Formula, Space group, Method, Static permittivity, experiment
tetragonal CuAuGa₂Te₄, I-4, r2SCAN and r2SCAN+rVV10, 15.8, -
orthorhombic Ca₂TiO₄, Pnma, r2SCAN, 8.4, -
monoclinic SrMgGe₂O₆, C2/c, r2SCAN, 9.4, -
anatase TiO2, I41/amd, r2SCAN, 47.0, "static permittivity = 31 (anatase, average over directions)"
hexagonal La₃AgGeS₇, P6₃, r2SCAN, 15.5, -
triclinic BaV₈O₁₆, P-1, PBEsol+U, 50.6, -
monoclinic Ag₂Ga₂Se₃S, C2, r2SCAN, 10.3, -
O3-NaRhO₂, R-3m, r2SCAN, 9.4, -
LuTiO₃ perovskite, -, r2SCAN+U and HSE06, 19.8, -
BaReH9, P63/mmc, r2SCAN, 10.5, -
triclinic Sc₇V₉O₂₄, P1, r2SCAN+U and HSE06, 14.2, -
trigonal ZnS, P3m1, r2SCAN, 8.5, "ZnS (sphalerite, F-43m): static permittivity = 8.32 (single crystal, clamped (constant strain))"
tetragonal BaSe₂S, P-42₁m, r2SCAN and r2SCAN+rVV10, 12.3, -
Ba2SnS4, Ama2, r2SCAN and r2SCAN+rVV10, 10.5, -
Ruddlesden-Popper Sr₂SnO₄, I4/mmm, r2SCAN, 22.6, -
pseudobrookite-type CoTi₂O₅, -, r2SCAN+U and HSE06, 21.4, -
orthorhombic BaSrMgAsP, Cmc2₁, r2SCAN and r2SCAN+rVV10, 14.6, -
beta-InSe, -, r2SCAN and r2SCAN+rVV10, 9.5, InSe (phase not stated): static permittivity = 10.6
orthorhombic Sr₂Bi₂O₇, Imma, r2SCAN, 18.6, -
orthorhombic CaY₂S₄, Pnma, r2SCAN, 14.7, -
orthorhombic YCuO₃, Pbcm, r2SCAN, 13.5, -
orthorhombic Al₂Te₅, Cmc2₁, r2SCAN and r2SCAN+rVV10, 30.8, -
cubic Li₉NS₃, Pm-3m, r2SCAN, 11.3, -
triclinic Sr₂As₆O₁₁, P1, r2SCAN, 11.1, -
orthorhombic TiGeTe₄, Cmc2₁, r2SCAN and r2SCAN+rVV10, 20.7, -
β-GaS, P63/mmc, r2SCAN and r2SCAN+rVV10, 8.0, static permittivity = 8.63 (average over crystal directions)
orthorhombic TlCuZrS₃, Cmcm, r2SCAN, 41.9, -
CaCrO3, Pnma, r2SCAN+U and PBEsol+U, 46.3, -
monoclinic Ba₂Zn₂ClF₇, P2₁/m, r2SCAN, 12.9, -
spinel Lu₂MgSe₄, -, r2SCAN and r2SCAN+rVV10, 11.9, -
orthorhombic BaYCuS₃, Cmcm, r2SCAN, 14.1, -
α-cristobalite GeO2, P41212, r2SCAN, 5.3, "GeO2 (phase not stated): static permittivity = 7.44 (in the basal plane, 298 K, infrared)"